When AlGaPSb (No. 160) is calculated with SevenNet-l3i5 (machine-learned potential), the volume is 25 Å³ per atom.
When Zn4Cd2S3Te2Se (No. 8) is calculated with MACE-MPA-0 (machine-learned potential), the volume is 26 Å³ per atom.
We ran PBE on Sn2GeSi5C4 (Pm) and found that its volume is 15 Å³ per atom.
We ran PBE+D3(BJ) on rhombohedral Sb2Se3 (R-3m) and found that its volume is 26 Å³ per atom. In the lab, Sb2Se3 (Pnma) shows a volume of 26.92 Å³/atom (diffraction).
When In6As2Sb3P (No. 8) is calculated with PET-OMat-S (machine-learned potential), the volume is 27 Å³ per atom.
When GaInS3 (No. 9) is calculated with PBEsol, the volume is 24 Å³ per atom.
When W3Ag3Ta2 (No. 166) is calculated with EAM (force field), the volume is 17 Å³ per atom.
We ran MACE-MPA-0 (machine-learned potential) on YScTa2O8 (P2) and found that its volume is 13 Å³ per atom.
When CrFeTe2 (Imm2) is calculated with PET-OMat-S (machine-learned potential), the volume is 21 Å³ per atom.
When CdAg4MgLi2 (No. 12) is calculated with SevenNet-0 (machine-learned potential), the volume is 18 Å³ per atom.
We ran LDA on Ga2Ca (No. 194) and found that its volume is 20 Å³ per atom.
When Sn3SiGe2 (Imm2) is calculated with PET-OMAD-S (machine-learned potential), the volume is 28 Å³ per atom.